DFT results

monoclinic Pt3Pd5W4 in C2, #5 was studied in DFT-r2SCAN, where its heat of formation equals -0.2 eV atom⁻¹.
Pd3Ni2AgIn2 in R3m was studied in SevenNet-0 (machine-learned potential) (remark: without LO-TO splitting), where its highest-frequency Γ mode without LO–TO splitting equals 174 1/cm.
orthorhombic ZnCd3S3Se in Amm2, #38 was studied in TASK, where its electron band mass equals 0.20 m_e.
cubic NbHfSrNaO6 in F-43m, #216 (+1% biaxial strain in the (001) plane) was studied in DFT-r2SCAN, where its electron band mass equals 0.53 m_e.
Within DFT (LDA), Mg4MnPd5 in P4/mmm (remark: not the ground state) is found to have a spin polarization near EF of -15.26 % and a largest atomic spin magnetic moment of 3.770 μB.
hexagonal Sc3Sb2Te in P6_3/mmc, #194 was studied in r2SCAN-L, where its electronic density of states near the Fermi level (within about 0.4 eV) equals 0.461 states/eV per atom.
Within DFT-HSE06, beta-cristobalite SiO2 in I-42d, #122 is found to have a calculated smallest direct gap of 7.593 eV and a direction-averaged hole mass mh (harmonic mean) of 2.511 m_e. In the lab, SiO2 (P42/mnm) shows an optical gap of 8.75 eV (single crystal, 290 K, optical absorption threshold).
Within DFT-PBEsol, monoclinic Pb5SrTe6 in C2/m, #12 is found to have an electron band mass of 0.15 m_e.
C6H18Cr2N12 in R-3 was studied in r2SCAN0, where its calculated VBM–CBM gap equals 6.1 eV.
monoclinic In2CuPd6 in C2/m, #12 was studied in MS-B86bl, where its electronic density of states near the Fermi level (within about 0.2 eV) equals 0.400 states/eV per atom.
Within PET-MAD-S 1.6 (machine-learned potential), trigonal Al3PtNi2 in P3m1, #156 (+1% biaxial strain in the (10-10) plane) is found to have an atomic volume of 14 Å^3/atom.
Zr3Pd2Si4 in C2/m was studied in PET-OMat-S (machine-learned potential), where its atomic volume equals 17 Å^3/atom.